compound, symmetry, system, experiment, method, remark, result
hexagonal ScTlS₂, P6₃/mmc, +3.6% shear strain between [0001] and [1-100], -, DFT (PBEsol), doubtful, electron effective mass m* 0.89 m₀
As2S3, C2/m, -, "As2S3 (orpiment, P21/c): density 3.5 g/cm³ (specific gravity)", PBE+D3(BJ), -, ρ_calc 3.989 g/cc; avg. NN distance r_NN 2.382 angstrom; cell length a 12.86 angstrom; unit-cell parameter b 3.576 angstrom; lattice parameter c 8.959 angstrom; conventional-cell β 95.90 degrees
tetragonal PTO, P4mm, +2.4% biaxial strain in the (100) plane, "unstrained PbTiO3 (tetragonal perovskite, P4mm): highest zone-centre phonon 626.8 cm⁻¹ (ceramic, 300 K, unpolarised Raman)", DFT-LDA, without LO-TO splitting, highest Γ-point phonon frequency 646 cm-1
Pb2ZrTiO6, Pmm2, -3% uniaxial strain along [010], -, PBEsol0, -, theoretical lowest direct band-gap energy E_dir 4.307 eV
AgCuPdSn, F-43m, -, -, PET-MAD-S 1.6 (machine-learned potential), -, volume 16.3 Å³/atom
trigonal Al₂Cu, P-3m1, +1% uniaxial strain along [1-100], -, DFT (PBE), -, density of states within about 0.2 eV of the Fermi energy 0.242 states/eV per atom; mean magnitude of the group velocity on the Fermi surface 10.02 10⁵ m/s
rutile tin dioxide, -, "+3.6% biaxial strain in the (001) plane, other dimensions held", -, DFT (PBEsol), -, avg. NN distance r_NN 2.094 angstrom; shortest O–X distance (X in the first shell) 2.094 angstrom; longest O–X distance (X = first-shell neighbor) 2.155 angstrom
rhombohedral Sc₂YInO₆, R3, +1.5% biaxial strain in the (0001) plane, -, GW (G0W0 from PBE), -, theoretical lowest direct band-gap energy E_dir 4.832 eV
Ge, Ia-3, +1.5% biaxial strain in the (110) plane, "Ge (δ, cubic, Ia-3): density 5846 kg/m³ (metastable, decompressed from high pressure)", r2SCAN meta-GGA, -, ρ_calc 5.586 g/cc; avg. NN distance r_NN 2.438 angstrom; shortest Ge–X distance (X in the first shell) 2.438 angstrom; longest Ge–X distance (X = first-shell neighbor) 2.539 angstrom; lattice strain perpendicular to the (110) planes -0.747 %
orthorhombic HfWO₅, Pmn2₁, -0.5% biaxial strain in the (010) plane, -, DFT-LDA, -, theoretical E_g 0.69 eV
Ni2GaBi, Pmn21, +1.6% biaxial strain in the (001) plane, -, DFT (PBE), -, density of states within about 0.2 eV of the Fermi energy 0.597 states/eV per atom; strain-induced change in total energy 2.497 meV atom⁻¹; avg. in-plane stress (+ = tension) 1.699 GPa
hexagonal titanium orthosilicate, P-6m2, -, -, r2SCAN meta-GGA, doubtful, directionally averaged hole effective mass (harmonic mean) 1.695 m₀